BaNb3O6 (R3m): calculated and measured properties

Lattice constant a: calculated: DFT-PBEsol 12.15 Å | experiment: 11.433 Å (diffraction)
Lattice constant c: calculated: DFT-PBEsol 2.854 Å | experiment: 3.495 Å (diffraction)
Volume: calculated: DFT-r2SCAN 12.42 Å³/atom; DFT-PBE 12.83 Å³/atom; DFT-PBEsol 12.15 Å³/atom; PET-OMat-S (machine-learned potential) 12.99 Å³/atom | experiment: 13.19 Å³/atom (diffraction)